Computed values

GFN1-xTB (tight binding) run on In2GaP3 [Cmc21] finished: elastic Debye temperature = 301.5 K
hybrid DFT (HSE06) run on tetragonal Cd2SePo [I-42d, No. 122] finished: density = 6.371 g/cm³, mean distance to the nearest neighbour = 2.736 Å, lattice constant a = 6.455 Å, lattice constant c = 12.83 Å, mean distance from Se to its 4 nearest neighbours = 2.678 Å
AM05 run on NiAs-type niobium monosulfide [P63/mmc, No. 194], +3% biaxial strain in the (10-10) plane finished: density of states within about 0.2 eV of the Fermi level = 0.669 states/eV per atom, mean Fermi velocity = 5.150 10⁵ m/s, energy relative to the unstrained cell = 26.17 meV/atom, mean in-plane stress, positive in tension = 9.161 GPa
hybrid DFT (HSE06) run on monoclinic Gd2La2ON3 [Pm, No. 6] finished: volume = 16.5 Å³ per atom
DFT (r2SCAN) run on orthorhombic VMoN [Imma, No. 74], on the lattice of TiMoN finished: calculated band gap = 0.00 eV
hybrid DFT (HSE06) run on CuAu-ordered CuInS2 [P-4m2] finished: lattice constant a = 3.949 Å, lattice constant c = 5.523 Å, density = 4.676 g/cm³, mean distance to the nearest neighbour = 2.377 Å, shortest distance from In to its first shell of neighbours = 2.479 Å, longest distance from In to its first shell of neighbours = 2.479 Å [experimental value: a = 3.932, c = 5.498 Å (single crystal, single-crystal X-ray diffraction); CuInS2 (chalcopyrite, I-42d): density 4.75 g/cm³]
SevenNet-l3i5 (machine-learned potential) run on trigonal SrOs2O6 [P-31m, No. 162], +1.5% biaxial strain in the (0001) plane finished: volume = 14.6 Å³ per atom
MS1 run on trigonal BaVAsO6 [P312, No. 149] finished: mean electron effective mass = 1.02 electron masses
DFT-PBEsol run on cubic trimolybdenum phosphide (Mo3P) [Pm-3n, No. 223], on the lattice of V3P finished: density of states within about 0.2 eV of the Fermi level = 0.472 states/eV per atom
DFT-PBEsol run on trigonal InCdBiCl6 [P312, No. 149] (remark: without LO-TO splitting) finished: highest zone-center phonon frequency = 242 cm⁻¹
DFT-PBEsol run on rhombohedral Be2Zn3S4Te [R3m, No. 160] finished: mean electron effective mass = 0.21 electron masses
optB86b-vdW run on BaSr3Br4I4 [I4mm] (remark: doubtful: it includes the strain energy of another functional's geometry) finished: formation energy = -2.30 eV per atom
hybrid DFT (HSE06) run on tetragonal Sc2Au4Cu2B [I4/mmm, No. 139] finished: volume = 16.2 Å³ per atom
HISS run on cubic TiIrP [F-43m, No. 216], at 2 GPa finished: calculated smallest direct gap = 2.764 eV
DFT (r2SCAN) run on Sc2In2S [R-3m], -0.5% uniaxial strain along [11-20] finished: lattice constant a = 3.529 Å, lattice constant c = 31.45 Å, density = 5.180 g/cm³, mean distance to the nearest neighbour = 2.644 Å, shortest distance from Sc to its first shell of neighbours = 2.527 Å, longest distance from Sc to its first shell of neighbours = 2.530 Å
DFT-PBEsol run on MoSi2-type Zr2Pd [I4/mmm, No. 139] finished: density = 8.234 g/cm³, mean distance to the nearest neighbour = 2.871 Å, lattice constant a = 3.315 Å, lattice constant c = 10.61 Å, mean distance from the Zr site to its 14 nearest neighbours = 3.142 Å [experimental value: a = 3.309, c = 10.892 Å (diffraction); Zr2Pd (amorphous): density 7.97 g/cm³ (melt-spun metallic glass, nominal composition)]
DFT (r2SCAN) run on orthorhombic BaCu2GeSe4 [I222, No. 23], +0.75% biaxial strain in the (001) plane finished: lattice constant a = 6.577 Å, lattice constant b = 7.724 Å, lattice constant c = 8.308 Å, density = 5.138 g/cm³, mean distance to the nearest neighbour = 2.452 Å, shortest distance from Ge to its first shell of neighbours = 2.384 Å [experimental value: unstrained BaCu2GeSe4 (trigonal, P31): density 5.451 g/cm³ (from X-ray cell)]
PET-MAD-S 1.6 (machine-learned potential) run on Cs3KGaI5 [P1] finished: volume = 52.2 Å³ per atom
DFT (r2SCAN) run on monoclinic MgZn4HgO6 [C2, No. 5] finished: calculated band gap = 0.71 eV
MACE-MPA-0 (machine-learned potential) run on orthorhombic YCoGa2 [Cmcm, No. 63] finished: volume = 17.2 Å³ per atom
DFT-PBEsol run on tetragonal TiCuGe [P4/nmm, No. 129], on the lattice of ZrCuGe finished: resistivity at 300 K = 25.0 μΩ cm
DFT-PBEsol run on orthorhombic HgPb2Sn2Te5 [Imm2, No. 44] finished: volume = 31.1 Å³ per atom
hybrid DFT (HSE06) run on Cd2HgZnSe3S [Pmm2], +2.4% biaxial strain in the (001) plane finished: volume = 27.0 Å³ per atom
DFT-PBEsol run on tetragonal In4PAs2Sb [P-4m2, No. 115] finished: bulk modulus = 54 GPa
DFT-PBEsol run on Na6Al2AsP3 [Cm] finished: calculated band gap = 1.27 eV
PET-OMat-S (machine-learned potential) run on BeCu2Cl4 [I-42m], at 8 GPa finished: lowest optical phonon at the zone centre (negative if imaginary) = 48.42 cm⁻¹
DFT (r2SCAN) run on tetragonal BeCdSi2As4 [I-4, No. 82], -1.5% uniaxial strain along [001] finished: volume = 21.3 Å³ per atom
PET-OMAD-S (machine-learned potential) run on tetragonal Ta5Mo2 [I4/mmm, No. 139] finished: bulk modulus = 196 GPa
OFR2 run on orthorhombic W2Re [Cmmm, No. 65] (remark: doubtful: it includes the strain energy of another functional's geometry) finished: formation energy = 0.05 eV per atom
DFT (r2SCAN) run on triclinic AlInGa2S4Se2 [P1, No. 1] finished: formation energy = -0.86 eV per atom
vdW-DF3-opt1 run on TiPdSi [P-6m2], on the lattice of ScPdSi finished: density of states within about 0.4 eV of the Fermi level = 0.720 states/eV per atom
DFT (r2SCAN) run on MgZn2O3 [I-4m2], -1.5% biaxial strain in the (110) plane finished: calculated band gap = 1.94 eV [experimental value: MgZn2O3 (alloy, P63mc): band gap 3.99 eV (film, optical transmission)]